## B2 PdAl, niobium substituting for palladium (Nb_Pd), 1 in 16
r²SCAN+SOC results
mean density of states in a window of roughly ±0.4 eV centred on EF: 0.343 states/eV per atom

## Ag3Cu2Al5 in Cm, neutral vacancy on the aluminum sublattice (V_Al) (next to 4 Ag, 6 Al and 2 Cu), 30-atom cell
r²SCAN+SOC results
mean density of states in a window of roughly ±0.4 eV centred on EF: 0.228 states/eV per atom

## Ti2GaN in P63/mmc, Cd substituting for Ga, 1 in 8
GAM results
mean density of states in a window of roughly ±0.4 eV centred on EF: 0.461 states/eV per atom

## Sn4GeTe5 in R-3m
GGA-PBEsol results
formation energy per atom: -0.25 eV atom⁻¹

## cherepanovite (RhAs), (100) surface plane, 14.1 Å film
GGA-PBEsol results
surface formation energy: 1.76 J/m^2

## InBiTe2 in R3m, (11-20) surface plane, 11.0 Å film
r²SCAN+SOC results
VBM depth below vacuum: 4.49 eV

## HgZn2Se3 in Cc, gold substituting for mercury (Au_Hg), 1 in 6
GGA-PBEsol results
calculated max. energy gap near EF: 0.231 eV
calculated E_LUMO − E_HOMO: 0.000 eV

## Pt3Bi4Te2 in P31m, bromine substituting for tellurium (Br_Te), 1 in 6
r2SCAN meta-GGA results
lattice parameter along the a axis: 7.117 angstrom
unit cell dimension c: 5.533 angstrom
mean dopant–neighbour distance over the 3 closest atoms: 2.782 angstrom
volume change per atom: -0.300 %

## α-OsP4, (010) surface plane, 9.3 Å film
MVS results
VBM depth below vacuum: 5.87 eV

## TaPtNiCu in I-4m2
SevenNet-0 (machine-learned potential) results
G_VRH: 33.54 GPa
isotropic Young's modulus in the Voigt–Reuss–Hill (VRH) scheme: 95.02 GPa
elastic modulus C11: 208.0 GPa
elastic modulus C12: 170.7 GPa
elastic modulus C13: 175.8 GPa
elastic modulus C33: 267.0 GPa

## RbBeCl3 in C2/m, neutral chlorine interstitial (Cl_i), 30-atom cell
HSE12s results
calculated max. energy gap near EF: 4.364 eV
calculated E_LUMO − E_HOMO: 2.394 eV
total spin moment per cell: 1 μ_B
highest spin magnetic moment among all atomic sites: 0.388 μ_B

## Sc4ZrRh5 in P4/mmm, (110) surface plane, 4.5 Å film
optB88-vdW results
remark: doubtful
mean density of states in a window of roughly ±0.2 eV centred on EF: 0.665 states/eV per atom

## tetragonal GeO2, lead substituting for germanium (Pb_Ge), 1 in 8
r2SCAN meta-GGA results
calculated max. energy gap near EF: 1.728 eV
calculated E_LUMO − E_HOMO: 1.728 eV
observed: undoped GeO2 (rutile, P42/mnm): band gap 4.6 eV (single crystal, spectroscopic ellipsometry)

## Na3FeF6 in P21/c, manganese substituting for iron (Mn_Fe), 1 in 4
HSE12s results
calculated E_LUMO − E_HOMO: 4.873 eV
total spin moment per cell: 19 μ_B
highest spin magnetic moment among all atomic sites: 4.346 μ_B

## IrB in Cmcm, (100) surface, 4.0 Å film
DFT-LDA results
mean density of states in a window of roughly ±0.2 eV centred on EF: 0.603 states/eV per atom

## Na5BrI4 in I4/mmm
HSE06 hybrid DFT results
lattice parameter along the a axis: 4.534 angstrom
unit cell dimension c: 31.94 angstrom

## Ti3RhZn2 in P4mm
HSE06 hybrid DFT results
mean density of states in a window of roughly ±0.4 eV centred on EF: 0.431 states/eV per atom

## Mo3SnS6Se2 in P3m1
MS-B86bl results
mean density of states in a window of roughly ±0.4 eV centred on EF: 0.060 states/eV per atom

## WReS4 in Pmmn, nanosheet, 3 layers
rVV10 results
work function Φ: 4.51 eV

## TbCo2B2 in I4/mmm
r2SCAN meta-GGA results
remark: not the ground state
net magnetization: 1.22 μB/atom

## Ta4CuTe4Se4 in F-43m
r²SCAN+D3(BJ) results
mean density of states in a window of roughly ±0.4 eV centred on EF: 0.677 states/eV per atom

## KZnB3O6 in P-1, bismuth substituting for zinc (Bi_Zn), 1 in 4
HSE06 hybrid DFT results
calculated max. energy gap near EF: 2.576 eV
calculated E_LUMO − E_HOMO: 2.044 eV
total spin moment per cell: 1 μ_B

## Ti3IrRhIn3 in P3, platinum substituting for rhodium (Pt_Rh), 1 in 6
TM results
mean density of states in a window of roughly ±0.4 eV centred on EF: 0.599 states/eV per atom

## Au2AgIn2Sn in P-4m2, Zn substituting for Au, 1 in 8
r²SCAN+rVV10 results
mean density of states in a window of roughly ±0.4 eV centred on EF: 0.335 states/eV per atom

## Mo5S3Se7 in Cm, nanosheet, 2 layers
DFT-LDA results
calculated min. direct gap: 1.489 eV

## hP12-WB2
DFT-LDA results
mean density of states in a window of roughly ±0.4 eV centred on EF: 0.275 states/eV per atom

## Ir3Co in Imm2
HSE06 hybrid DFT results
net magnetization: 0.73 μB/atom

## TiWRu3Co2Ni in I212121
r2SCAN meta-GGA results
formation energy per atom: -0.12 eV atom⁻¹

## La3IrPt in C2/m, Fe substituting for Pt, 1 in 6
GGA-PBEsol results
substitution energy E_sub: 2.79 eV

## Ti2WMoS8 in Imm2, neutral S vacancy (site 1 of 4), 24-atom cell
r²SCAN+D3(BJ) results
remark: doubtful: the average over energy may be far from the value at the Fermi level itself, and can even change the other way
mean density of states in a window of roughly ±0.4 eV centred on EF: 0.345 states/eV per atom

## PtIn2 in Fm-3m
optB88-vdW results
mean density of states in a window of roughly ±0.4 eV centred on EF: 0.416 states/eV per atom

## CoCu3Al5 in I-4m2
r2SCAN meta-GGA results
net magnetization: 0.18 μB/atom